[r2SCAN+U] Br2 Fe1 (space group C2/m, No. 12): V/N = 27.1 Å^3/atom; vs lab value: Br2 Fe1 (P-3m1): volume 25.63 Å³/atom (293 K, diffraction)